{"compound": "orthorhombic Cl1 Cs1 I2 Sn1", "space_group": "Pmmm", "method": "PET-OMAD-S (machine-learned potential)", "formation enthalpy [eV/atom]": -1.18}
{"compound": "SrAl2SnO6", "space_group": "I-42m", "method": "r2SCAN", "computed minimum vertical band gap [eV]": 1.438}
{"compound": "boron antimonide", "system": "2D sheet, +2% biaxial strain in its plane", "method": "HSE06@PBE", "computed minimum vertical band gap [eV]": 0.643}
{"compound": "orthorhombic Ca1 F3 Li1", "space_group": "Cmcm", "method": "HSE06@PBE", "computed Eg [eV]": 8.78}
{"compound": "tetragonal C1 Ni8 O1", "space_group": "P4/mmm", "system": "no spin", "method": "PBEsol", "unit-cell parameter a [Å]": 3.698, "lattice constant c [Å]": 7.371, "ρ_calc [g cm⁻³]": 8.195, "mean nearest-neighbour (NN) spacing [Å]": 1.977}
{"compound": "tetragonal Co4 Hf5 Ni1", "space_group": "P4/mmm", "system": "+1% biaxial strain in the (001) plane", "method": "PBEsol", "unit-cell parameter a [Å]": 3.145, "lattice constant c [Å]": 15.35, "ρ_calc [g cm⁻³]": 12.98, "mean nearest-neighbour (NN) spacing [Å]": 2.695, "shortest center-to-vertex distance in the Co coordination polyhedron [Å]": 2.681, "maximum distance from Co to its first-shell neighbors [Å]": 2.717}
{"compound": "HfNbTiO6", "space_group": "P3m1", "method": "LDA", "formation enthalpy [eV/atom]": -3.30}
{"compound": "trigonal Mg1 Te2 Zn1", "space_group": "P3m1", "method": "PBE0", "computed Eg [eV]": 2.76}
{"compound": "MoSe2", "system": "sheet", "method": "r2SCAN", "electron affinity χ [eV]": 4.05}
{"compound": "trigonal In4 S1 Se2 Te1", "space_group": "P3m1", "system": "-1.2% uniaxial strain along [1-100]", "method": "PBE+D3(BJ)", "cell volume per atom [Å³ per atom]": 29.7}
{"compound": "trigonal Ga3 In1 N4", "space_group": "P3m1", "system": "+1% biaxial strain in the (0001) plane, other dimensions held", "method": "PET-OMAD-S (machine-learned potential)", "strain-induced change in total energy [meV/atom]": 2.863, "mean in-plane stress (negative in compression) [GPa]": 3.654}
{"compound": "trigonal Cd1 Hg3 Se6 Zn2", "space_group": "P3m1", "method": "r2SCAN", "cell volume per atom [Å³ per atom]": 27.2}
{"compound": "monoclinic Cd1 Pb1 S2", "space_group": "Cm", "method": "PBEsol", "direction-averaged hole mass mh (harmonic mean) [m0]": 0.978}
{"compound": "IrMo2Al", "space_group": "P4/mmm", "method": "PET-OMat-S (machine-learned potential)", "arithmetic mean of the Voigt and Reuss shear moduli [GPa]": 100.7, "modulus of elasticity (Hill average) [GPa]": 263.2, "c11 [GPa]": 441.4, "c12 [GPa]": 86.40, "c13 [GPa]": 185.9, "c33 [GPa]": 261.9}
{"compound": "FeGe2Te2Se", "space_group": "P1", "method": "PET-OMat-S (machine-learned potential)", "remark": "not the ground state", "bulk modulus K [GPa]": 30}
{"compound": "TaNb3N4", "space_group": "P-6m2", "method": "PET-MAD-S 1.6 (machine-learned potential)", "minimum optical phonon frequency ω_min at the Γ point (imaginary modes negative) [cm^-1]": 104.4}
{"compound": "monoclinic Cd1 S3 Se3 Zn5", "space_group": "Cm", "system": "-1.5% biaxial strain in the (001) plane", "method": "PBEsol", "direction-averaged hole mass mh (harmonic mean) [m0]": 0.324, "strain-induced change in total energy [meV/atom]": 3.374, "mean in-plane stress (negative in compression) [GPa]": -1.558}
{"compound": "tetragonal Ag1 Ga1 Se1 Te1", "space_group": "P4mm", "method": "MACE-MPA-0 (machine-learned potential)", "remark": "without LO-TO splitting", "maximum zone-center phonon frequency (no LO-TO splitting) [cm^-1]": 112}
{"compound": "trigonal F1 In2", "space_group": "P-3m1", "method": "PBEsol", "formation enthalpy [eV/atom]": -1.09}
{"compound": "cubic C1 Si7", "space_group": "P-43m", "system": "-4.5% biaxial strain in the (001) plane, other dimensions held", "method": "PBEsol", "mean density of states in a window of roughly ±0.2 eV centred on EF [states/eV per atom]": 0.115, "strain-induced change in total energy [meV/atom]": 61.20, "mean in-plane stress (negative in compression) [GPa]": -13.79}
{"compound": "beta-copper monochloride", "measured": "CuCl (sphalerite, F-43m): bulk modulus = 39.3 GPa", "method": "SevenNet-l3i5 (machine-learned potential)", "bulk modulus K [GPa]": 51}
{"compound": "hexagonal Ga2 Se1 Te1", "space_group": "P63mc", "system": "-1.5% biaxial strain in the (0001) plane", "measured": "GaTe0.5Se0.5 (alloy, monoclinic, C2/m): band gap = 1.8 eV (nanostructure, photoluminescence)", "method": "PBE0@PBE", "computed minimum vertical band gap [eV]": 1.922}
{"compound": "tetragonal Al1 Ga1 P2", "space_group": "P-4m2", "method": "PET-OMat-S (machine-learned potential)", "cell volume per atom [Å³ per atom]": 20.9}
{"compound": "orthorhombic Co5 Fe4 Pt1", "space_group": "Cmmm", "method": "PBEsol", "cell volume per atom [Å³ per atom]": 11.6}
{"compound": "monoclinic Au3 In1 Sb1", "space_group": "P2/m", "system": "+1.5% uniaxial strain along [001]", "method": "PBEsol", "unit-cell parameter a [Å]": 5.860, "lattice constant b [Å]": 4.756, "lattice constant c [Å]": 7.767, "ρ_calc [g cm⁻³]": 12.70, "mean nearest-neighbour (NN) spacing [Å]": 2.771, "shortest center-to-vertex distance in the In coordination polyhedron [Å]": 2.728}
{"compound": "AgSeVO5", "space_group": "Pbcm", "system": "+0.75% biaxial strain in the (100) plane", "method": "PBEsol", "computed minimum vertical band gap [eV]": 0.386}
{"compound": "LaAgOS", "space_group": "I-4m2", "measured": "LaAgOS (P4/nmm): volume = 18.53 Å³/atom (diffraction)", "method": "SevenNet-l3i5 (machine-learned potential)", "cell volume per atom [Å³ per atom]": 20.5}
{"compound": "WV3Se7Te", "space_group": "P3m1", "method": "PBE+D3(BJ)", "mean density of states in a window of roughly ±0.4 eV centred on EF [states/eV per atom]": 0.404, "spin polarisation near the Fermi level [%]": -22.87, "maximum local spin moment [Bohr magnetons]": 0.876}
{"compound": "trigonal Ga1 In1 N2", "space_group": "P3m1", "system": "+0.75% biaxial strain in the (0001) plane", "method": "GFN1-xTB (tight binding)", "cell volume per atom [Å³ per atom]": 15.1}
{"compound": "LiHg2Si2", "space_group": "P4/mbm", "method": "PBE", "computed Eg [eV]": 0.00}
{"compound": "monoclinic Br2 Hf1 P2 Sn1", "space_group": "Pm", "method": "PBE+D3(BJ)", "unit-cell parameter a [Å]": 5.690, "lattice constant b [Å]": 3.778, "lattice constant c [Å]": 6.857, "ρ_calc [g cm⁻³]": 5.850, "mean nearest-neighbour (NN) spacing [Å]": 2.606, "lattice parameter β (conventional cell) [degrees]": 91.91}
{"compound": "hexagonal C3 Cr1 Eu3", "space_group": "P63/m", "method": "PBE+U", "unit-cell parameter a [Å]": 7.868, "lattice constant c [Å]": 5.332}